Li5TmOs2Al2 in R-3m / DFT-PBE (remark: 4f moments left out) / net magnetic moment μ 0.00 μB/atom
Na2MnCl4 in Pbam / r2SCAN+U+rVV10 / volume 22.1 Å^3/atom [experiment: volume = 22.66 Å³/atom (diffraction)]
Ni3S2 in Im-3m, no. 229, no spin / DFT-r2SCAN / formation energy from the elements -0.13 eV per atom [experiment: Ni3S2 (heazlewoodite, R32): formation enthalpy = -216.3 kJ/mol (298.15 K)]
K2Au4S3 in I-42m / DFT-HSE06 / calculated minimum vertical gap between the valence and conduction bands 3.27 eV
Br4Nb in Cc, no. 9 / r2SCAN+D4 / volume 28.9 Å^3/atom [experiment: Br4Nb (C2/m): volume = 28.93 Å³/atom (298 K, diffraction)]
CrMn2O6 in P1, no. 1 / r2SCAN+U / volume 9.8 Å^3/atom
B-type O3Tb2 / DFT-r2SCAN / formation energy from the elements -3.85 eV per atom [experiment: O3Tb2 (cubic, Ia-3): formation enthalpy = -1865.2 kJ/mol, or -3.8663 eV/atom (298 K)]
CaGe4Rh4Y in P4/mmm, no. 123 / DFT-r2SCAN / ρ 7.83 g/cm³ / energy relative to competing phases 3 meV atom⁻¹ / cohesive energy of the solid 5.26 eV per atom / DOS(E_F) 0.40 per eV per atom
Be6C16N3 in Cmmm, no spin / DFT-r2SCAN / formation energy from the elements -0.02 eV per atom
AsMnRh in Pnma, no. 62 / DFT-r2SCAN / relative volume expansion due to spin polarization 15.57 % / magnetic deformation Σ_M 6.67 %
H2MnNa2O in Cmc21, no. 36 / a test of r2SCAN's magnetic order (no splitting calculated) / mean AM spin splitting at the HSE06 level 0.000 eV
gamma-O7Si2Y2 / the RPA on formation and cohesion (on PBEsol's orbitals) / atomisation energy per atom within the random phase approximation (RPA) 6.53 eV per atom / E_f (RPA) -3.49 eV per atom
Al7Ni3O24Yb6 in C2/c, no. 15 / r2SCAN+U / volume 10.7 Å^3/atom
HNaO3Si in P21, no. 4 / r2SCAN+rVV10 / formation energy from the elements -2.32 eV per atom
Na2Ca3Sb4 in P21/c / r2SCAN+rVV10 / formation energy from the elements -0.89 eV per atom
fluorite-type F2Ra / DFT-r2SCAN / net magnetic moment μ 0.00 μB/atom
Se2S10 in C2/m / r2SCAN+D4 / calculated energy gap 2.06 eV
Ca3Pd in Pnma, no. 62 / DFT-r2SCAN / formation energy from the elements -0.42 eV per atom
NiPTi in Pnma, no. 62 / DFT-r2SCAN / rigidity modulus 106 GPa / E 271 GPa
GaO6Sr2Ta in R-3, no. 148, gap: HSE06 / the Bethe-Salpeter equation (on r2SCAN's bands) / S_1 exciton binding energy (BSE) 1.038 eV / energy separation from S_1 to the first bright excitonic state 566 meV / total oscillator strength per unit volume of the lowest-energy bright exciton 0.98 per nm³ / f_osc (first bright exciton, optimal polarization) 2.9 per nm³ / singlet–triplet energy gap ΔE_ST 247.9 meV
KO4SmZr in Pc, no. 7 / r2SCAN+rVV10 (remark: 4f moments left out) / net magnetic moment μ 0.00 μB/atom
ScPtCu in P-62m / DFT-r2SCAN / net magnetic moment μ 0.00 μB/atom
AgCaI3 in P-3m1, no. 164 / r2SCAN+rVV10 / formation energy from the elements -1.22 eV per atom
Br3RbYb in P4/mbm, no. 127 / r2SCAN+rVV10 / ρ 4.81 g/cm³ / energy relative to competing phases 17 meV atom⁻¹ / cohesive energy of the solid 3.62 eV per atom